Computed values

formula  symmetry  case  lab value  functional  remark  result
Sr2PbO4-type SnCd2O4  -  +2.25% uniaxial deformation along [001]  -  GGA-PBEsol  without LO-TO splitting  highest Γ-point phonon frequency 582 cm⁻¹
CdPd2Pt  Cmmm  -  -  GGA-PBEsol  -  mean atomic volume 15.5 Å^3/atom
Al2Ag2La  I4/mmm  under biaxial strain of +1.5% in the (110) plane  -  r2SCAN meta-GGA  -  mean atomic volume 21.8 Å^3/atom
TaLaCa2O6  R-3  at 20 GPa  -  MACE-MPA-0 (machine-learned potential)  -  mean atomic volume 13.0 Å^3/atom
Au2Ba  P6/mmm  -  -  MS-B86bl  -  enthalpy of formation -0.74 eV/atom
MnAlSn  I4mm  -  -  DFT-LDA  doubtful  CBM effective mass 0.99 m0
Cu5Si  P-62m  -1% uniaxial deformation along [11-20]  -  PET-MAD-S 1.6 (machine-learned potential)  -  mean atomic volume 11.5 Å^3/atom
Pb2Sn2S3Se  R-3m  -  -  AK13  doubtful  CBM effective mass 0.23 m0
cubic InN  -  -  InN (F-43m): highest zone-centre phonon 457 cm⁻¹ (film, Raman scattering)  PET-OMat-S (machine-learned potential)  without LO-TO splitting  highest Γ-point phonon frequency 434 cm⁻¹
WMoC  P-3m1  -  -  PBEsol+DMFT  -  maximum dynamically screened moment of a d shell in the paramagnetic state 0.088 μB; largest unscreened (instantaneous) d-shell local moment 1.755 μB; quasiparticle mass renormalisation 1.067
PbLi2GeSe4  I-42m  -  -  MS0  -  mean atomic volume 24.0 Å^3/atom
ordered RuAl0.5Ga0.5  P4/mmm  -  -  PET-OMAD-S (machine-learned potential)  -  vt (polycrystal) 3.177 km s⁻¹; elastic Debye temperature θD 446.8 K